C17H19ClN2O3 (C2): theory against experiment

Volume
- calculated, r²SCAN+rVV10: 8.85 Å³/atom
- experiment: 9.49 Å³/atom (298 K, diffraction)